Simulation summary

[mTASK] Hf4TaW3Si4 (I-42m), -0.75% biaxial strain in the (001) plane: density of states within about 0.4 eV of the Fermi energy = 0.392 states/eV per atom
[BLYP] CdMg2O4Zn (P-4m2), uniaxial strain ε = -0.5% along [001]: energy relative to the unstrained structure = 0.075 meV per atom, σ (uniaxial, tension positive) = -0.275 GPa
[HSE06 hybrid DFT] Ga4BAs5 (I-4m2): lattice constant a = 3.868 Å, c = 27.93 Å, calculated density = 5.281 g/cm^3, mean nearest-neighbour distance = 2.367 Å, shortest B–neighbor distance in the first coordination shell = 2.231 Å, maximum first-shell bond length around boron = 2.231 Å
[SevenNet-0 (machine-learned potential)] In2S2Se2Zn (C2) (remark: without LO-TO splitting): top zone-centre optical mode = 268 cm-1
[HSE06 hybrid DFT] Hg2NiRh (P4/mmm): C13 = 130.2 GPa, C33 = 183.8 GPa, C44 = 84.04 GPa, isotropic Poisson ratio (VRH) = 0.341, longitudinal wave speed cL in a polycrystal = 3.870 km/s, polycrystalline shear wave velocity = 1.903 km/s
[r2SCAN meta-GGA] AgCsH3 (I4/mmm): C13 = 10.85 GPa, C33 = 21.90 GPa, C44 = 10.72 GPa, isotropic Poisson ratio (VRH) = 0.261, longitudinal wave speed cL in a polycrystal = 2.320 km/s, polycrystalline shear wave velocity = 1.320 km/s
[PET-OMAD-S (machine-learned potential)] Sc3ZrSn2 (P-4m2): Hill-averaged shear modulus GH = 39.05 GPa, Hill-averaged Young's modulus = 99.33 GPa, C11 = 104.7 GPa, C12 = 62.59 GPa, C13 = 37.86 GPa, C33 = 171.7 GPa
[DFT-LDA] TaW2Mo5 (I4/mmm): volume = 15.4 Å³/atom
[r2SCAN meta-GGA] InPt2Zn (Pmm2), -0.5% equibiaxial strain in (010): lowest zone-centre optic mode frequency (negative when imaginary) = 38.35 cm-1
[RS-DDH] AgSnGaF6 (P3), +3% biaxial strain in the (0001) plane: theoretical band gap = 6.41 eV
[HSE06 hybrid DFT] Pb2ZnSSe2 (Imm2): theoretical minimum vertical band gap = 1.431 eV
[r2SCAN meta-GGA] RhAsTe (Pmn21): volume = 20.6 Å³/atom
[DFT (PBEsol)] Nb2O9Pb3Sr (P-3m1) (remark: doubtful): harmonic mean of the directional hole effective masses = 0.613 m0
[HSE06 hybrid DFT] NbVRuC (P-6m2): theoretical band gap = 0.00 eV
[r²SCAN+SOC] AuCuGa2Se2Te2 (C2): volume = 25.8 Å³/atom
[rev-vdW-DF2] Cs3Li2P2Rb (Pm): volume = 34.8 Å³/atom
[DFT (PBEsol)] Pb5SnTe6 (C2/m): theoretical band gap = 0.39 eV
[DFT-LDA] C3GePb3Sn (Cm): ΔEf = 1.12 eV per atom
[DFT (PBEsol)] CdIn2O6Si (R-3): C13 = 72.86 GPa, C33 = 248.1 GPa, C44 = 53.96 GPa, isotropic Poisson ratio (VRH) = 0.305, longitudinal wave speed cL in a polycrystal = 6.084 km/s, polycrystalline shear wave velocity = 3.223 km/s
[r²SCAN+rVV10] I2Pb (Cmc2_1): volume = 42.4 Å³/atom [lab value: I2Pb (R-3m): volume = 41.84 Å³/atom (diffraction)]
[HSE06 hybrid DFT] Mo2N (P-31m), in the unit cell of V2N: density of states within about 0.2 eV of the Fermi energy = 0.421 states/eV per atom
[r2SCAN meta-GGA] CdMgS3TeZn2 (Cm): static dielectric constant κ = 8.9
[AM05] MgScGe2 (P4/mmm): lowest zone-centre optic mode frequency (negative when imaginary) = 127.1 cm-1
[WC] Au4Cs2KRbSe4 (Imm2), uniaxial strain ε = +2% along [100]: theoretical band gap = 1.67 eV
[r²SCAN+SOC] Cu2SeSnTe3Zn (Cm): density of states within about 0.2 eV of the Fermi energy = 0.048 states/eV per atom
[HSE06 hybrid DFT] RhPtAl2 (Cmmm): B0 = 210 GPa
[HSE06 hybrid DFT] BIn2P3 (I-4m2), ε_biax = -3.6% in the (001) plane, all other strains zero: theoretical minimum vertical band gap = 0.846 eV
[rev-vdW-DF2] GeHfNi (Pnma): density of states within about 0.4 eV of the Fermi energy = 0.399 states/eV per atom
[HSE06 hybrid DFT] AsBaBi (P2_1/m), in the unit cell of BaSbAs (remark: doubtful): density of states within about 0.2 eV of the Fermi energy = 0.283 states/eV per atom
[HSE06+BSE] MgO4Zn3 (Cmmm), -2.4% [100] uniaxial strain, lateral dimensions fixed: RI at 589 nm (incl. excitons) = 2.070
[DFT (PBEsol)] CoNiB2 (Amm2), at 8 GPa: e-ph coupling constant = 0.338, average distance an electron travels between collisions at 300 K = 6.469 nm
[DFT (PBEsol)] RbNaMg2P2 (P4mm), on the lattice of KNaMg2P2: theoretical band gap = 1.39 eV